Simulation summary

monoclinic Mg2BeCd2Te5 [#8], S on the Te site (site 3 of 5), 1/15 substitution / DFT (LDA) / calculated maximum bandgap in the neighbourhood of the Fermi energy: 1.088 eV / calculated highest occupied to lowest unoccupied eigenvalue gap: 1.088 eV
orthorhombic PbSnS2 [#38] / DFT-HSE06 / calculated maximum bandgap in the neighbourhood of the Fermi energy: 1.092 eV / calculated highest occupied to lowest unoccupied eigenvalue gap: 1.092 eV [experiment: PbSnS2 (Pnma): optical gap 1.05 eV]
MgZnO2 [R-3m], neutral Mg vacancy, under -1.5% of biaxial strain in the (0001) plane ({111} on the underlying cubic axes), 28-atom cell / r²SCAN+D4 / calculated maximum bandgap in the neighbourhood of the Fermi energy: 3.502 eV / calculated highest occupied to lowest unoccupied eigenvalue gap: 0.000 eV [experiment: Mg0.5Zn0.5O (alloy): band gap 4.5 eV (film, metastable solid solution)]
K2S [Fm-3m], neutral K vacancy, 24-atom cell / DFT-PBEsol / calculated maximum bandgap in the neighbourhood of the Fermi energy: 2.403 eV / calculated highest occupied to lowest unoccupied eigenvalue gap: 0.000 eV
triclinic W2Se3Te [#2], neutral vacant Se site (site 3 of 3), 24-atom supercell / rev-vdW-DF2 / calculated maximum bandgap in the neighbourhood of the Fermi energy: 0.550 eV / calculated highest occupied to lowest unoccupied eigenvalue gap: 0.550 eV
hexagonal InGaS2 [#186] / r²SCAN+rVV10 / calculated maximum bandgap in the neighbourhood of the Fermi energy: 1.403 eV / calculated highest occupied to lowest unoccupied eigenvalue gap: 1.403 eV
rhombohedral SnSi4C5 [#160], neutral Sn on the Si site (site 4 of 4), 40-atom supercell / DFT-PBEsol / calculated maximum bandgap in the neighbourhood of the Fermi energy: 1.068 eV / calculated highest occupied to lowest unoccupied eigenvalue gap: 1.068 eV
tetragonal TiGeO4 [#113] / DFT-PBEsol / calculated maximum bandgap in the neighbourhood of the Fermi energy: 1.383 eV / calculated highest occupied to lowest unoccupied eigenvalue gap: 1.383 eV
trigonal InGaN2 [#156], neutral vacant In site (site 1 of 2), 32-atom supercell, +2.4% in-plane biaxial strain, (0001)-oriented in the ordered crystal's frame / PBE0 / calculated maximum bandgap in the neighbourhood of the Fermi energy: 1.830 eV / calculated highest occupied to lowest unoccupied eigenvalue gap: 1.830 eV / total spin moment per cell: 3 μ_B / largest local magnetic moment (spin contribution): 0.578 μ_B [experiment: In0.5Ga0.5N (alloy, wurtzite, P63mc): band gap 1.75 eV (film, 295 K, optical absorption)]
cubic dicalcium germanide, neutral Ca interstitial, 48-atom supercell / r²SCAN+D3(BJ) (remark: doubtful: the moment doesn't fit the electron count, so bands are partly filled on this k-mesh) / calculated maximum bandgap in the neighbourhood of the Fermi energy: 0.414 eV / calculated highest occupied to lowest unoccupied eigenvalue gap: 0.000 eV
HfSeS [P3m1], Ga substituting for Hf (site 1 of 2), 1 in 8 / HSEsol / calculated maximum bandgap in the neighbourhood of the Fermi energy: 0.483 eV / calculated highest occupied to lowest unoccupied eigenvalue gap: 0.000 eV
InGa3Se4 [P3m1] / DFT-HSE06 / calculated maximum bandgap in the neighbourhood of the Fermi energy: 1.445 eV / calculated highest occupied to lowest unoccupied eigenvalue gap: 1.445 eV